Calculated properties

Calculations on Mg3Cd2S3Se2 [Imm2] (-1.6% equibiaxial strain in (010)) with optB88-vdW yield a hole mass (harmonic mean over directions) of 0.505 m_e. Calculations on HfSn4S4Se6 [P3m1] with rev-vdW-DF2 yield a hole mass (harmonic mean over directions) of 0.733 m_e. Calculations on Bi2O2Se [I4/mmm] (uniaxial strain ε = -0.75% along [100]) with LAK yield a hole mass (harmonic mean over directions) of 0.557 m_e, an energy relative to the unstrained cell of 0.464 meV/atom and a uniaxial stress, positive in tension of -0.938 GPa. As measured, unstrained Bi2O2Se (I4/mmm) has a hole mass of 0.3 m_e (single crystal, transverse, ARPES). Calculations on Xe [Im-3m] (at 2 GPa) with TASK (remark: doubtful) yield a hole mass (harmonic mean over directions) of 1.212 m_e. With r2SCAN, we obtain for GaLi3H6 [C2/m] a hole mass (harmonic mean over directions) of 0.450 m_e. With LDA, we obtain for Hf2SrBaO6 [Fm-3m] (remark: doubtful) a hole mass (harmonic mean over directions) of 1.187 m_e. Calculations on C17H22O5S [P1] (6 GPa) with rVV10 yield a hole mass (harmonic mean over directions) of 2.694 m_e. Calculations on ZrAu3NaTe4 [P-42m] ((100) plane strained biaxially by -3.6%, remaining dimensions unchanged) with mTASK (remark: doubtful) yield a hole mass (harmonic mean over directions) of 0.523 m_e. Calculations on NiTiGe half-Heusler (uniaxial strain ε = +0.8% along [111]) with SCAN yield a hole mass (harmonic mean over directions) of 0.807 m_e, an energy relative to the unstrained cell of 0.651 meV/atom and a uniaxial stress, positive in tension of 1.995 GPa. With LDA, we obtain for MgSn3O4 [P4mm] a hole mass (harmonic mean over directions) of 0.925 m_e. With PBEsol, we obtain for Ga2BaO4 [Pnma] a hole mass (harmonic mean over directions) of 1.044 m_e. Calculations on Sn4PbTe5 [R-3m] with r2SCAN (remark: doubtful) yield a hole mass (harmonic mean over directions) of 0.043 m_e. With HSE06, we obtain for Li2MgGeS4 [I-42m] (with the lattice vectors of MgLi2SnS4) (remark: doubtful) a hole mass (harmonic mean over directions) of 1.553 m_e. Calculations on MnMgSe2 [P-4m2] ((001) plane strained biaxially by +2%, remaining dimensions unchanged) with AM05 yield a hole mass (harmonic mean over directions) of 0.423 m_e and a largest spin moment on one atom of 4.492 μB. Calculations on ZrCaSeO6 [P312] with HSE06 (remark: doubtful) yield a hole mass (harmonic mean over directions) of 5.565 m_e. With mBJ, we obtain for SnGe4Te5 [Cm] (uniaxial strain ε = +1% along [100]) a hole mass (harmonic mean over directions) of 0.065 m_e. With r2SCAN, we obtain for Cd2Ag4SiGeSe4Te4 [C2] a hole mass (harmonic mean over directions) of 0.277 m_e. Calculations on CrVO4-type VInO4 with AM05 (remark: doubtful) yield a hole mass (harmonic mean over directions) of 1.992 m_e. Calculations on CdI2-type HfS2 (uniaxial strain ε = -2% along [0001]) with vdW-DF-C09 yield a hole mass (harmonic mean over directions) of 0.534 m_e, an energy relative to the unstrained cell of 1.355 meV/atom and a uniaxial stress, positive in tension of -1.096 GPa. With TASK, we obtain for TiHfBiKO6 [F-43m] (remark: doubtful) a hole mass (harmonic mean over directions) of 1.532 m_e. Calculations on Al3ScS4F4 [P3m1] with r2SCAN+D3(BJ) (remark: doubtful) yield a hole mass (harmonic mean over directions) of 2.913 m_e. With PBEsol, we obtain for Mg2CdS2Te [Cmc21] (+4.5% biaxial strain in the (001) plane, other dimensions held) (remark: doubtful) a hole mass (harmonic mean over directions) of 1.855 m_e. With TASK, we obtain for CH2ClI [Pna21] (4 GPa) a hole mass (harmonic mean over directions) of 1.425 m_e. Calculations on Cd3GeS3Te [Amm2] (-1.5% equibiaxial strain in (001)) with r2SCAN yield a hole mass (harmonic mean over directions) of 0.604 m_e, an energy relative to the unstrained cell of 1.812 meV/atom and a mean in-plane stress, positive in tension of -0.729 GPa. Calculations on SiGeC2 [P3m1] (2 GPa) with MS0 yield a hole mass (harmonic mean over directions) of 0.553 m_e. Calculations on RbKCl2F12 [R-3] (+2% biaxial strain in the (11-20) plane) with r2SCAN (remark: doubtful) yield a hole mass (harmonic mean over directions) of 6.328 m_e. With BEEF-vdW, we obtain for Sc2Mg2S3Te2 [P-3m1] a hole mass (harmonic mean over directions) of 4.025 m_e. With r2SCAN+D3(BJ), we obtain for LiH4PCO3 [P21/c] (uniaxial strain ε = +2.4% along [010]) (remark: doubtful) a hole mass (harmonic mean over directions) of 3.983 m_e. Calculations on MgSiO3 post-perovskite [Cmcm] (+2.4% uniaxial strain along [100], other dimensions held) with AK13 (remark: doubtful) yield a hole mass (harmonic mean over directions) of 1.805 m_e. With WC, we obtain for HgAgSI [Pmma] (+0.8% equibiaxial strain in (001)) a hole mass (harmonic mean over directions) of 1.236 m_e. Calculations on CdTe [P42/mnm] (under +1.12% shear between [001] and [110]) with BLYP yield a hole mass (harmonic mean over directions) of 0.202 m_e. When unstrained CdTe (F-43m) is measured, the hole mass is 0.72 m_e. Calculations on Zn2Pb3Se2Te3 [Imm2] with r2SCAN (remark: doubtful: the gap is so narrow that the bands may be inverted) yield a hole mass (harmonic mean over directions) of 0.472 m_e.